Compound & Space group & Case & Method & Remark & K_0 [GPa] & observed \\
\hline
orthorhombic stannous selenide & Pnma & - & BLYP, Reuss's bound, as under hydrostatic pressure & it relaxed far from the starting structure & 2 & bulk modulus 31.1 GPa (alpha-SnSe, GeS type, orthorhombic Pnma, synchrotron powder XRD in DAC) \\
monazite-type cerous phosphate & - & - & PBE+D3 & - & 112 & bulk modulus 121 GPa (polycrystal) \\
Rh & Fm-3m & on the r2SCAN structure & RPA & - & 270 & bulk modulus 271 GPa (fcc) \\
matlockite-type strontium chloride fluoride & - & - & RPBE & - & 38 & bulk modulus 61 GPa \\
cubic perovskite potassium zinc trifluoride & - & - & revPBE+D3 & - & 68 & bulk modulus 79.97 GPa (cubic perovskite, 295 K, adiabatic, from single-crystal elastic constants, ultrasonic pulse) \\
NaI (sodium iodide) & Fm-3m & - & r²SCAN+rVV10 & - & 19 & bulk modulus 14.5 GPa \\
rhombohedral Sb & R-3m & - & PBE0 & - & 37 & bulk modulus 36.9 GPa (piston displacement) \\
FeCr2O4 & Fd-3m & - & r²SCANh & - & 201 & bulk modulus 203.3 GPa (chromite, spinel, single crystal, 298 K, adiabatic) \\
crednerite CuMnO2 & - & - & BLYP & - & 84 & bulk modulus 116 GPa (monoclinic distorted delafossite, powder, synchrotron XRD in diamond anvil cell) \\
BaMnF4 (barium manganese tetrafluoride) & Cmc21 & - & rVV10 & - & 55 & - \\
body-centered cubic elemental barium & - & - & revPBE & - & 8 & bulk modulus 10.3 GPa (300 K) \\
C15 HfV2 & Fd-3m & - & vdW-DF-cx & - & 155 & bulk modulus 117 GPa (sound velocity) \\
B1 potassium bromide & - & - & HSEsol & - & 16 & bulk modulus 14.64 GPa (rocksalt, 298 K, isothermal, from compiled elastic constants) \\
Cu3SbSe4 & I-42m & - & r2SCAN & - & 66 & - \\
rock-salt CaSe & Fm-3m & - & RPBE & - & 43 & bulk modulus 52 GPa (298 K, isothermal) \\
half-Heusler HfNiSn & F-43m & - & vdW-DF3-opt2 & - & 135 & - \\